DFT (PBEsol) run on rutile-type osmium dioxide finished: average volume per atom = 11 Å^3/atom; vs observed: volume = 10.75 Å³/atom (diffraction)
MS2 run on rocksalt magnesium sulphide, +1% biaxial strain parallel to (001) finished: average volume per atom = 18 Å^3/atom; vs observed: unstrained MgS (Fm-3m): volume = 17.61 Å³/atom (diffraction)
DFT-LDA run on HfZrN2 (space group P-6m2) finished: average volume per atom = 11 Å^3/atom
DFT-LDA run on KLiTe (space group P4/nmm) finished: average volume per atom = 28 Å^3/atom; vs observed: volume = 30.12 Å³/atom (diffraction)
r2SCAN meta-GGA run on rocksalt scandium monosulfide (space group Fm-3m), ε_[110] = +1.5%, uniaxial finished: average volume per atom = 18 Å^3/atom; vs observed: unstrained ScS (Fm-3m): volume = 17.23 Å³/atom (diffraction)
DFT-LDA run on NiAs-type PtSn (space group P63/mmc), at 2 gigapascals finished: average volume per atom = 19 Å^3/atom; vs observed: PtSn (P63/mmc) at ambient pressure: volume = 19.78 Å³/atom (diffraction)
DFT (PBEsol) run on potassium peroxide (KO) (space group P63/mmc) finished: average volume per atom = 17 Å^3/atom; vs observed: KO (Cmce): volume = 19.10 Å³/atom (diffraction)
DFT-LDA run on hcp zinc (space group P63/mmc), at 20 gigapascals finished: average volume per atom = 11 Å^3/atom; vs observed: Zn (P63/mmc) at ambient pressure: volume = 15.21 Å³/atom (diffraction)
DFT (PBEsol) run on TiSiC2 (space group R3m) finished: average volume per atom = 12 Å^3/atom
r2SCAN meta-GGA run on TaNbN (space group P3m1) finished: average volume per atom = 14 Å^3/atom
PET-MAD-S 1.6 (machine-learned potential) run on B2AsSb (space group P-4m2), +3.6% biaxial strain parallel to (001) finished: average volume per atom = 17 Å^3/atom
EAM (force field) run on TiAlCu2 (space group P4mm) finished: average volume per atom = 15 Å^3/atom; vs observed: TiAlCu2 (Fm-3m): volume = 13.66 Å³/atom (diffraction)
PBE+SOC run on gray antimony (Sb), at 1.5 gigapascals finished: average volume per atom = 31 Å^3/atom; vs observed: Sb (R-3m) at ambient pressure: volume = 29.99 Å³/atom (78 K, diffraction)
DFT (PBEsol) run on zinc-blende AlP (space group F-43m), +1% uniaxial strain along [111] finished: average volume per atom = 21 Å^3/atom
DFT-LDA run on Cs3RbF4 (space group Pm-3m) finished: average volume per atom = 24 Å^3/atom
r2SCAN meta-GGA run on 6H-silicon carbide finished: average volume per atom = 10 Å^3/atom; vs observed: volume = 10.36 Å³/atom (6-layer polytype, diffraction)
MACE-MPA-0 (machine-learned potential) run on scandium(III) chloride (ScCl3) (space group Pm-3m) finished: average volume per atom = 32 Å^3/atom; vs observed: ScCl3 (R-3): volume = 26.11 Å³/atom (293 K, diffraction)
DFT (PBEsol) run on ZrTi3N2 (space group Amm2) finished: average volume per atom = 13 Å^3/atom
DFT (PBEsol) run on KScO2 (space group R-3m) finished: average volume per atom = 14 Å^3/atom
PET-OMAD-S (machine-learned potential) run on hcp magnesium metal (space group P63/mmc) finished: average volume per atom = 22 Å^3/atom; vs observed: volume = 23.24 Å³/atom (diffraction)
PET-OMAD-S (machine-learned potential) run on Mg4Ag4SbAs3 (space group P-43m) finished: average volume per atom = 21 Å^3/atom
PET-OMat-S (machine-learned potential) run on TiAgMoAl5 (space group P4/mmm) finished: average volume per atom = 16 Å^3/atom
DFT-LDA run on LiRuGa2 (space group Fm-3m) finished: average volume per atom = 13 Å^3/atom; vs observed: volume = 14.03 Å³/atom (diffraction)
SCAN run on hexagonal niobium diboride finished: average volume per atom = 9 Å^3/atom
DFT-LDA run on MgAg2Al (space group Fm-3m) finished: average volume per atom = 16 Å^3/atom
PBEsol+D3 run on CdZnSe2 (space group P-4m2), at 4 gigapascals finished: average volume per atom = 23 Å^3/atom
DFT (PBEsol) run on KNa2Sb (space group Fm-3m) finished: average volume per atom = 28 Å^3/atom
GFN1-xTB (tight binding) run on iridium (Ir), ε_[001] = +3.6%, uniaxial finished: average volume per atom = 16 Å^3/atom; vs observed: unstrained Ir (Fm-3m): volume = 14.15 Å³/atom (diffraction)
GFN1-xTB (tight binding) run on zincblende boron phosphide (space group F-43m) finished: average volume per atom = 12 Å^3/atom; vs observed: volume = 11.68 Å³/atom (diffraction)
PET-MAD-S 1.6 (machine-learned potential) run on MgZn2O3 (space group I-4m2), ε_[001] = +4.5%, uniaxial finished: average volume per atom = 12 Å^3/atom
WC run on Ta2TiCN2 (space group P-6m2) finished: average volume per atom = 11 Å^3/atom
r2SCAN meta-GGA run on TaNbGe (space group P3m1) finished: average volume per atom = 18 Å^3/atom